First-principles data

PBE run on HfZrN2 in P-6m2, +1% uniaxial strain along [1-100], other dimensions held finished: computed band-gap energy = 0.00 eV
r2SCAN run on 2H-aluminum phosphide finished: computed band-gap energy = 2.30 eV; vs lab value: AlP (F-43m): band gap 2.43 eV
PBEsol run on AgInAu2Sn in P3m1, +2.4% biaxial strain in the (10-10) plane finished: computed band-gap energy = 0.00 eV
HSE06 run on silica in C2/c, -1.6% biaxial strain in the (010) plane finished: computed band-gap energy = 7.44 eV; vs lab value: unstrained SiO2 (phase not stated): band gap 9.0 eV (300 K)
HSE06@PBE run on ordered In0.5Al0.5N in P3m1 finished: computed band-gap energy = 1.25 eV; vs lab value: In0.5Al0.5N (alloy, wurtzite, P63mc): optical gap 2.56 eV (film, sputtered on sapphire, degenerate n-type 10^20-10^21 cm-3, Burstein-Moss shifted)
PW91 run on ReSSe in P-3m1, on the lattice of NbSSe finished: computed band-gap energy = 0.00 eV; vs lab value: unstrained ReSSe (alloy, P-1): optical gap 1.39 eV (exciton peak in optical absorption)
HSE03 run on Cs2AgYF6 in Fm-3m finished: computed band-gap energy = 4.99 eV
PW91 run on magnesite (magnesium carbonate) in R-3c finished: computed band-gap energy = 4.98 eV
PBEsol run on Cr2SrAs2 in I4/mmm finished: computed band-gap energy = 0.00 eV; vs lab value: band gap 0 eV (metallic, no gap)
GW (G0W0@LDA) run on PdCs2C2 in P-3m1, at 2 GPa finished: computed band-gap energy = 2.47 eV
PBEsol run on In2Au3Pd2Ge3 in P2/m, on the lattice of Pd2Au3In2Sn3 finished: computed band-gap energy = 0.00 eV
GW (G0W0@LDA) run on tin dioxide in P42/nmc finished: computed band-gap energy = 2.15 eV; vs lab value: SnO2 (rutile, P42/mnm): band gap 3.7 eV
r2SCAN run on yttrium niobate in Cmmm, at 7.5 GPa finished: computed band-gap energy = 2.73 eV; vs lab value: YNbO4 (C2/c) at ambient pressure: band gap 4.1 eV (powder, absorption edge and luminescence excitation)
PBE+D3(BJ) run on Ga3B3N5As in P3m1, -1.6% biaxial strain in the (0001) plane finished: computed band-gap energy = 0.00 eV
PBE+D3 run on β-indium monoselenide in P63/mmc finished: computed band-gap energy = 0.31 eV; vs lab value: band gap 1.34 eV (as the energy of the lowest free exciton, at 17 K, by optical absorption, on a single crystal)
PBE+rVV10L run on SnMgS2, isolated sheet finished: computed band-gap energy = 1.53 eV